When HfTaNbC3 (P4mm) is calculated with HSE06, the enthalpy of formation is -0.83 eV/atom.
When Pd3Zr (No. 221) is calculated with r2SCAN-L, the enthalpy of formation is -0.76 eV/atom. As measured, Pd3Zr (P63/mmc) has a formation enthalpy of -0.875 eV per atom.